crystal & symmetry & case & measured & theory & calculated Eg^dir [eV] \\
\hline
alpha-Li3N & - & - & - & HSE06@PBE & 2.303 \\
WMoO6 & Pmc21 & sheet, 1 layer & - & LDA & 2.120 \\
Sb2Te3 & R-3m & 2D sheet, 2 ML & - & PBE+D3(BJ) & 0.416 \\
In6Se5S & Cm & - & - & rev-vdW-DF2 & 0.213 \\
InAlAsP & P3m1 & - & - & LDA & 0.976 \\
Mg2PBr & R3m & - & - & PBE+D3(BJ) & 0.462 \\
NaLuS2 & R-3m & (11-20) surface, 7.6 Å film & - & HSE06 & 3.567 \\
Li2AgSb(100) surface & Cmcm & slab thickness = 4.0 Å & - & GGA-PBE & 0.279 \\
stishovite (SiO2) & P4_2/mnm & (100) surface plane, slab thickness = 10.6 Å & bulk SiO2 (P42/mnm): optical gap = 8.75 eV (single crystal, 290 K, optical absorption threshold) & HSE06@PBE & 6.545 \\
SnGeSb4Te8 & C2/m & 2D sheet, 2 ML & - & HSE06@PBE & 0.585 \\
YNbO4(001) surface & P2/c & slab thickness = 10.5 Å & bulk YNbO4 (C2/c): band gap = 4.1 eV (powder, absorption edge and luminescence excitation) & PBE0@PBE & 6.337 \\
InGaSbAs(11-20) surface & P3m1 & slab thickness = 6.6 Å & - & GGA-PBE & 1.081 \\
ordered GeSe0.75Te0.25 & Cmc2_1 & 2D sheet, 2 ML & - & HSE06@PBE & 0.969 \\
antifluorite Mg2Si & - & - & smallest direct gap = 2.1 eV (fluorite, Γ15 to Γ1 transition, from optical spectra) & r²SCAN+D3(BJ) & 2.492 \\
CdZn3S2Se2(11-20) surface & P3m1 & slab thickness = 10.0 Å & - & PBE0@PBE & 3.313 \\
marcasite RuP2 & - & - & - & HSE06 & 1.801 \\